{"formula": "CoAu7Si2", "sg": "I4/mmm", "xc": "MACE-MPA-0 (machine-learned potential)", "shear modulus (Hill average) [GPa]": 23.48, "Young's modulus (Hill average) [GPa]": 66.03, "elastic constant C11 [GPa]": 140.5, "elastic constant C12 [GPa]": 97.63, "elastic constant C13 [GPa]": 107.9, "elastic constant C33 [GPa]": 151.2}
{"formula": "Zr2PtS6", "sg": "P-31m", "case": "(0001) biaxial strain, ε = +1%", "xc": "M06-2X", "onset of strong absorption (10 per μm) [eV]": 4.638, "reflectance at 589 nm [%]": 20.12, "refractive index at 589 nm": 2.627, "extinction coefficient at 589 nm": 0.000, "refractive index at 193 nm": 2.325, "extinction coefficient at 193 nm": 1.622}
{"formula": "La3In3Se2S4", "sg": "P1", "xc": "SOGGA", "electron effective mass [m_e]": 0.78}
{"formula": "Mg2LuSbO6", "sg": "R3", "xc": "r²SCAN", "density [g/cm³]": 6.391, "mean distance to the nearest neighbour [Å]": 2.021, "lattice constant a [Å]": 5.278, "lattice constant c [Å]": 14.26, "mean distance from the Lu site to its 6 nearest neighbours [Å]": 2.226}
{"formula": "Ti2Pd2GaSb", "sg": "Ama2", "case": "under 2.5 GPa pressure", "xc": "GGA-PBEsol", "volume [Å³/atom]": 18}
{"formula": "Ti4Mo3", "sg": "Cm", "case": "under 10 GPa pressure", "xc": "r²SCAN", "lattice constant a [Å]": 9.854, "lattice constant b [Å]": 3.123, "lattice constant c [Å]": 7.037, "density [g/cm³]": 7.444, "mean distance to the nearest neighbour [Å]": 2.617, "shortest distance from Mo to its first shell of neighbours [Å]": 2.555}
{"formula": "NaLaZr2O6", "sg": "R3", "case": "-0.75% axial strain in the [1-100] direction", "xc": "PET-MAD-S 1.6 (machine-learned potential)", "energy relative to the unstrained cell [meV/atom]": 0.423, "uniaxial stress, positive in tension [GPa]": -1.415}
{"formula": "Ag2SnSe3", "sg": "Cmc21", "case": "-3% biaxial strain in the (001) plane", "xc": "PET-OMAD-S (machine-learned potential)", "energy relative to the unstrained cell [meV/atom]": 9.839, "mean in-plane stress, positive in tension [GPa]": -1.956}
{"formula": "MgSn2As2", "sg": "R-3m", "xc": "AM05", "lowest optical phonon at the zone centre (negative if imaginary) [cm⁻¹]": 68.34}
{"formula": "FeZnPb2O6", "sg": "R3", "case": "+1.5% uniaxial strain along [0001]", "xc": "GGA-PBEsol", "density of states within about 0.2 eV of the Fermi level [states/eV per atom]": 0.243, "spin polarisation near the Fermi level [%]": -42.15, "largest spin moment on one atom [μB]": 3.642, "energy relative to the unstrained cell [meV/atom]": 0.904, "uniaxial stress, positive in tension [GPa]": 1.793}
{"formula": "Ti2Ag2CoCuAl2", "sg": "P-4m2", "xc": "GGA-PBEsol", "remark": "without LO-TO splitting", "highest zone-center phonon [cm-1]": 302}
{"formula": "high-pressure delta-vanadium pentoxide", "xc": "r²SCAN", "hole mass (harmonic mean over directions) [m_e]": 1.795}
{"formula": "Li2SnF6 (lithium hexafluorostannate)", "sg": "R3", "xc": "PET-MAD-S 1.6 (machine-learned potential)", "formation energy [eV/atom]": -3.0}
{"formula": "CaCoNiGa2", "sg": "P42/mmc", "case": "in the CaCoNiSi2 lattice", "xc": "HSE12", "density of states within about 0.2 eV of the Fermi level [states/eV per atom]": 0.339}
{"formula": "Al5Ga3As6Sb2", "sg": "Cm", "xc": "HSE", "computed band gap [eV]": 1.1}
{"formula": "Sc2InAuSe4", "sg": "P2/m", "xc": "r²SCAN", "density [g/cm³]": 6.235, "mean distance to the nearest neighbour [Å]": 2.748, "lattice constant a [Å]": 6.751, "lattice constant b [Å]": 3.931, "lattice constant c [Å]": 7.885, "β of the conventional cell [°]": 114.0}
{"formula": "C2H6Hg2O6Te2", "sg": "C2/c", "case": "under 6 GPa pressure", "xc": "r²SCAN+D3(BJ)", "electron effective mass [m_e]": 0.65}
{"formula": "ZnHg2SSe2", "sg": "Cmc21", "xc": "mBEEF", "hole mass (harmonic mean over directions) [m_e]": 0.111}
{"formula": "Ba3CaW2O6F8", "sg": "P1", "xc": "HSE", "computed smallest direct gap [eV]": 5.377}
{"formula": "FeRhPd", "sg": "P4/nmm", "xc": "r²SCAN", "density of states within about 0.2 eV of the Fermi level [states/eV per atom]": 0.942, "spin polarisation near the Fermi level [%]": -15.53, "largest spin moment on one atom [μB]": 3.183}
{"formula": "La2TaPt4Si3", "sg": "P-4m2", "xc": "vdW-DF3-opt2", "density of states within about 0.2 eV of the Fermi level [states/eV per atom]": 0.597}
{"formula": "Ni7Cu3", "sg": "C2/m", "xc": "DFT-LDA", "remark": "doubtful: it includes the strain energy of another functional's geometry", "formation energy [eV/atom]": 0.1}
{"formula": "IrGe", "sg": "P63/mmc", "measured": "IrGe (Pnma): volume = 15.37 Å³/atom (diffraction)", "xc": "GGA-PBEsol", "volume [Å³/atom]": 16}
{"formula": "La3LuBiSb3", "sg": "Amm2", "case": "(001) biaxial strain, ε = -0.75%", "xc": "GGA-PBEsol", "density of states within about 0.2 eV of the Fermi level [states/eV per atom]": 0.156, "energy relative to the unstrained cell [meV/atom]": 1.290, "mean in-plane stress, positive in tension [GPa]": -0.820}